Q: What does PET-MAD-S 1.6 (machine-learned potential) give for monoclinic ZrTiH₂ [Pm, No. 6] (remark: without LO-TO splitting)?
A: The highest phonon wavenumber at q = 0 (without LO–TO splitting) is 1538 cm⁻¹.

Q: What does GGA-PBE give for NbIr3 [Pm-3m]?
A: The DOS near E_F (about ±0.2 eV) is 0.399 states/eV per atom, the average Fermi velocity is 5.935 10⁵ m/s, the G_Hill is 205.7 GPa, the modulus of elasticity (Hill average) is 507.4 GPa, the stiffness matrix element C11 is 525.9 GPa and the stiffness matrix element C12 is 212.5 GPa.

Q: What does GGA-PBEsol give for monoclinic Co₄B₃ [C2/c, No. 15] (under uniaxial strain of +1% in the [100] direction, other dimensions fixed)?
A: The DOS near E_F (about ±0.4 eV) is 0.938 states/eV per atom, the spin polarization near E_F is -20.26 %, the max. atomic spin moment m_s is 0.263 μB, the strain energy per atom is 1.293 meV per atom and the tension-positive uniaxial stress is 5.074 GPa.

Task: estimate the GGA-PBEsol result for Si5C4Sn [R3m] (at 15 GPa).
Answer: calculated density 4.470 g/cc, average nearest-neighbour interatomic distance 1.834 Å, shortest bond length from Sn to its first coordination sphere 2.082 Å, longest Sn–neighbour distance in the first coordination sphere 2.082 Å and ΔV/V -17.58 %

Task: estimate the GGA-PBE result for rhombohedral Au₂NiSn₃ [R3̄c, No. 167].
Answer: DOS near E_F (about ±0.4 eV) 0.463 states/eV per atom

Task: estimate the GGA-PBE result for trigonal Ni₂In₃ [P3̄m1, No. 164].
Answer: formation energy from the elements -0.17 eV/atom
In experiments on it, the formation enthalpy is -103.6 kJ/mol (298.15 K, experimental value quoted from Schmid).

Task: estimate the GGA-PBEsol result for monoclinic TaNbO₅ [Pm, No. 6] ((001) in-plane biaxial strain of +1.6%, no out-of-plane cell relaxation).
Answer: theoretical energy band gap 1.53 eV

Q: What does GGA-PBE give for rhombohedral Zn₆AlBi [R3̄m, No. 166]?
A: The volume is 18.6 Å^3/atom.

Task: estimate the HSE06 hybrid DFT result for Hg2Zn3S4Se [R3m] (on the lattice of Cd2Zn3S4Se).
Answer: theoretical energy band gap 1.41 eV

Q: What does PET-OMAD-S (machine-learned potential) give for a freestanding sheet of arsenic tritelluride (+4.8% in-plane biaxial strain)?
A: The strain energy per atom is 18.23 meV per atom and the average in-plane stress (tensile positive) is 1.361 N/m.

Q: What does GGA-PBEsol give for rhombohedral CaMg₄Sc [R3m, No. 160] (constrained to the CaMg₄Nd lattice)?
A: The theoretical energy band gap is 0.00 eV.

Q: What does GGA-PBE give for Fe2SiSn2 [Cmce]?
A: The volume is 16.3 Å^3/atom.